Computed values

cubic perovskite SrNbO3 (Pm-3m, cubic), u: 2.4, j: 0.0, wavelength: 1064
functional: PBEsol+DMFT
Drude ħω_p (DMFT): 4.26 eV
DMFT-calculated plasma edge position: 1.91 eV
Re ε (λ = 1064 nm, DMFT): -9
imaginary part of the dielectric function at 1064 nm from DMFT: 1.7

In3GaP4 (P-43m, cubic), gap: own, wavelength: 589
functional: Independent particles on r2SCAN's bands
photon energy at which the absorption coefficient reaches 1 μm⁻¹: 1.29 eV
static refractive index in the independent-particle approximation: 3.14

rhombohedral CsGeCl3
functional: DFT-r2SCAN
magnetization M: 0.00 μ_B/atom

RbK2Bi (Fm-3m)
functional: r2SCAN+rVV10
mass per unit volume: 3.89 g/cm^3
formation energy ΔE_cp relative to the most competing phases: -19 meV atom⁻¹
cohesive energy E_c: 1.83 eV/atom

face-centered cubic Pb, mu star: 0.09
functional: linear response in PBEsol with spin-orbit coupling
electron-phonon coupling λ with spin-orbit coupling: 1.57

rutile GeO2 (P42/mnm, tetragonal)
functional: DFT-r2SCAN
mean atomic volume: 9.3 Å³ per atom
expt.: volume 9.23 Å³/atom (diffraction)

wurtzite ZnS (P63mc, hexagonal)
functional: DFT-r2SCAN
energy of the magnesium compound's zinc blende above its rock salt in r2SCAN: 63 meV per formula unit
energy of the host's rock salt above its zinc blende in r2SCAN: 622 meV per formula unit

wurtzite AlN (P63mc), start: r²SCAN
functional: G0W0@r2SCAN
minimum direct gap from r²SCAN-based G₀W₀: 6.37 eV
difference between the direct and fundamental band gaps (G0W0 from r2SCAN): 0.00 eV
expt.: band gap 6.1 eV

wurtzite ZnO (P63mc)
functional: DFT-r2SCAN
hole effective mass in the heaviest direction: 2.68 mₑ
density of states effective mass of holes m_dh: 2.94 mₑ
energy separation to the next band at the valence band maximum: 0.00 eV
smallest energy separation to the next band among states near the valence band maximum: 0.00 eV
expt.: hole mass 0.59 m_e (overall value)

MgZn2O3 (Imm2), gap: name QSGW with the vertex gap 4.802 direct_gap 4.802, wavelength: 222
functional: DFT-r2SCAN
optical absorption coefficient α at 222 nm: 14.38 per μm
theoretical Kane energy parameter of the lowest vertical band-to-band transition: 1.70 eV

cubic SrMoO3 (Pm-3m, cubic), u: 2.9, j: 0.29, wavelength: 1064
functional: PBEsol+DMFT
Drude ħω_p (DMFT): 4.48 eV
DMFT-calculated plasma edge position: 2.02 eV
Re ε (λ = 1064 nm, DMFT): -10.8
imaginary part of the dielectric function at 1064 nm from DMFT: 2.7

KNbO3 (P4mm, tetragonal)
functional: DFT-r2SCAN
magnetization M: 0.00 μ_B/atom

Eu2MgH6 (P-3m1, trigonal)
functional: DFT-r2SCAN
ΔH_f: -0.55 eV/atom

POCl2F (C2/m)
functional: r2SCAN+rVV10
mean atomic volume: 21.5 Å³ per atom

Mg3ZnO4 (I4/mmm)
functional: DFT-r2SCAN
Fermi-level limit for hole doping, measured upward from the top of the valence band: -0.25 eV
n-type pinning energy below the CBM: 0.95 eV

rock-salt EuS (Fm-3m, cubic)
functional: DFT-r2SCAN
mean atomic volume: 25.3 Å³ per atom
expt.: volume 26.58 Å³/atom (diffraction)

perovskite-type RbNbO3 (Amm2)
functional: DFT-r2SCAN
mean atomic volume: 13.8 Å³ per atom
expt.: volume 13.63 Å³/atom (300 K, diffraction)

TlPbBi2 (P4/mmm)
functional: DFT-r2SCAN
mass per unit volume: 10.90 g/cm^3
formation energy ΔE_cp relative to the most competing phases: 92 meV atom⁻¹
cohesive energy E_c: 2.31 eV/atom
Fermi-level density of states: 0.49 per eV per atom

β-Ga2O3
functional: DFT-r2SCAN
theoretical minimum direct band gap: 3.05 eV
expt.: smallest direct gap 4.9 eV (β, ARPES)

zinc-blende InAs
functional: HSE06 with spin-orbit coupling
E_inv (HSE06, negative for inverted bands): 0.31 eV
spin-orbit splitting of the valence top by HSE06: 0.39 eV
height of the fourfold level over the branch point by HSE06: -0.42 eV